First-principles data

With HSEsol, we obtain for the (101̄0) surface plane of In₅Sn (space group R32) (8.2 Å film) a calculated band gap of 0.0 eV.
With r2SCAN, we obtain for the (100) surface plane of In₂GaP₂Sb (space group I4̄m2) (8.4 Å film) a calculated band gap of 0.7 eV.
Calculations on Sn₂CdHgSe₄ (space group Pm) with HSE06+D3 yield a calculated band gap of 0.9 eV.
With B1WC, we obtain for Ga₃Al₂AsP₃Sb (space group C2) a calculated band gap of 1.6 eV.
With HSE06, we obtain for a (110)-cut slab of MgAgBi (about 12 Å thick, with Cu for the outermost Ag) a calculated band gap of 0.0 eV.
Calculations on the (100) surface plane of FePd₆Zn₅ (space group C2/m) (6.5 Å film) with HSE06 yield a calculated band gap of 0.0 eV.
Calculations on scandium digermanide (ScGe₂) (space group P2₁/m) with PBEsol yield a calculated band gap of 0.0 eV. When ScGe2 (Cmcm) is measured, the band gap is 0 eV (a metal, no gap).
With HSE06, we obtain for the (101) surface plane of Nb₄WSi₃ (space group I4/mcm) (6.7 Å film) a calculated band gap of 0.0 eV.
Calculations on the (110) surface plane of MgTiCuIn (space group P4mm) (8.5 Å film) with HSE06 yield a calculated band gap of 0.0 eV.
With PBEsol, we obtain for a (001)-cut slab of LaPtGa₂ (about 9 Å thick (on the ordered crystal's own axes)) a calculated band gap of 0.0 eV.
With r²SCAN+rVV10, we obtain for the (100) surface of VCoNi2Si5 (space group Imm2) (7.6 Å film) a calculated band gap of 0.0 eV.
With HSE06@PBE, we obtain for the (010) surface plane of barium disulfide (BaS₂) (space group C2/c) (9.4 Å film) a calculated band gap of 2.9 eV. Experiment gives BaS2 (C2/c) an optical gap of 2.7 eV (give or take 0.1, taken as an indirect gap, at room temperature, from a Tauc plot of transmittance, on a polycrystalline film).
Calculations on the (110) surface plane of HfTa₄Nb₅ (space group P4/mmm) (9.3 Å film) with PBEsol yield a calculated band gap of 0.0 eV.
Calculations on the (110) surface of CdHgSeTe (space group Pmc21) (7.7 Å film) with HSE06 yield a calculated band gap of 1.7 eV.
With AM05, we obtain for the (101) surface plane of LaAuO (space group P4/nmm) (3.5 Å film) a calculated band gap of 1.5 eV.
Calculations on a (110)-cut slab of TiNiCuAl (about 8 Å thick) with HSE06 yield a calculated band gap of 0.0 eV.